Computed values

Compound, Symmetry, Method, Result, observed
C8H7CuIN3, P-1, r2SCAN+rVV10, convex hull distance ΔE_hull 193 meV atom⁻¹; cohesive energy (E_coh) 4.94 eV per atom; crystallographic density Dx 2.51 g/cm3; formation energy with SOC -0.035 eV per atom, -
Rb2PbW3O12, R-3m, r2SCAN, electron density-of-states effective mass 8.7 m_0; conduction band effective density of states Nc at 300 K 6.5e+20 cm⁻³; energy separation between the two lowest conduction bands 0.00 eV; hole effective mass 2.9 m_0; mdh* 12 m_0; NV (300 K) 1e+21 cm⁻³, -
TiLi2Cs2Te4, C222, r2SCAN+rVV10, "hole effective mass along b 0.63 m_0; m*h,∥c 0.72 m_0; effective hole mass parallel to a 1.0 m_0", -
SrSnOSe, Pnma, r2SCAN+rVV10 shifted to the HSE06 gap, "theoretical onset energy in excess of the band gap Eg 0.27 eV; threshold energy for direct absorption of 10 per micrometer 2.83 eV; α at 589 nm (direct transitions only) 0.46 per μm; ideal solar cell efficiency η (thickness L = 0.5 μm, direct absorption) 16.4 %", -
RhLa2Si, P21/m, r2SCAN, maximum ρλ over the transport axes 36.6 ×10⁻¹⁶ Ω m², -
Mg2ZnSi2, P-1, r2SCAN, maximum ρλ over the transport axes 47.4 ×10⁻¹⁶ Ω m², -
AuCu3Pd2, P4/mmm, r2SCAN, ΔHf -0.1 eV per atom, -
Pu (plutonium), P63/mmc, r2SCAN, volume 25 Å3/atom, Pu (P21/m): volume = 20.04 Å³/atom (diffraction)